First-principles data

MgAl2SiN4 (space group Pc, monoclinic); HSE; volume 10.5 Å³ per atom
Ga4Al2O9 (space group C2/m); r2SCAN+rVV10; volume 10.0 Å³ per atom
BaSe2S (space group P-421m); r²SCAN; volume 28.2 Å³ per atom
Fe6Ge5 (iron germanide) (space group C2/m, monoclinic); r²SCAN; volume 13.2 Å³ per atom
Pt9Zn2Sb (platinum zinc antimonide) (space group P4/mmm, tetragonal); LDA; volume 14.8 Å³ per atom
Nb5V2 (space group I4/mmm); GGA-PBEsol; volume 16.2 Å³ per atom
Pb4Sn11VTe16 (space group Cm); r2SCAN+rVV10; volume 31.9 Å³ per atom
NbSiAs (space group P4/nmm, tetragonal); r²SCAN; volume 16.2 Å³ per atom [experiment: volume = 16.04 Å³/atom (diffraction)]
CsBS2 (space group Immm, orthorhombic); r²SCAN; volume 31.4 Å³ per atom
PaScRu2 (space group Fm-3m); r2SCAN+rVV10; volume 18.1 Å³ per atom
Ca3NiSn3 intermetallic (space group C2/m, monoclinic); r²SCAN; volume 26.2 Å³ per atom
MgGa2Al (space group Pnma); GGA-PBEsol; volume 18.0 Å³ per atom
GdCo3GaB (gadolinium cobalt gallium boride) (space group P6/mmm, hexagonal); r²SCAN; volume 12.8 Å³ per atom
Sm2BeGa2O7 (space group P-421m); r²SCAN; volume 12.5 Å³ per atom
Ti3GaO (titanium gallium oxide) (space group Cmcm, orthorhombic); r²SCAN; volume 13.4 Å³ per atom
Pd7In5 intermetallic (space group C2/m, monoclinic); r²SCAN; volume 17.1 Å³ per atom
Sr7Al12ZrO24Se2 (space group Cm, monoclinic); r²SCAN; volume 17.3 Å³ per atom
MgNiSnO4 (magnesium nickel tin oxide) (space group Imma, orthorhombic); r²SCAN; volume 11.4 Å³ per atom
Mg2Ge2AsP3 (space group C2, monoclinic); HSE; volume 22.7 Å³ per atom
Ruddlesden-Popper Ba2SnO4 (space group I4/mmm, tetragonal); r2SCAN+rVV10; volume 16.2 Å³ per atom [experiment: volume = 16.17 Å³/atom (diffraction)]
MgNiSiO4 olivine; r2SCAN+U; volume 10.2 Å³ per atom
AgAuS2 (silver gold sulfide) (space group C2/m, monoclinic); vdW-DF3-opt2; volume 20.2 Å³ per atom
TbMg4O(BO3)3 (space group Cm); PBE0; volume 10.2 Å³ per atom
Hf20Zr4C16Br (space group P1), no spin; r²SCAN; volume 15.1 Å³ per atom
NaBa3O (space group P63/mmc); r²SCAN; volume 41.8 Å³ per atom
ScGa7N8 (scandium gallium nitride) (space group Cm, monoclinic); r2SCAN+rVV10; volume 11.7 Å³ per atom
AgCuCdSiTe4 (space group I-4, tetragonal); HSE; volume 29.9 Å³ per atom
Ba2PtIn3 intermetallic (space group Cm, monoclinic); r²SCAN; volume 30.7 Å³ per atom
LaCu2In intermetallic (space group Fm-3m, cubic); r²SCAN; volume 20.1 Å³ per atom [experiment: volume = 20.04 Å³/atom (diffraction)]
LaSnH (lanthanum tin hydride) (space group Cmcm, orthorhombic); r²SCAN; volume 21.3 Å³ per atom
La3IrGe2 (lanthanum iridium germanide) (space group Pnma, orthorhombic); GGA-PBEsol; volume 25.6 Å³ per atom
Hg8Cd15WSe16S8 (space group P1, triclinic); r2SCAN+rVV10; volume 27.5 Å³ per atom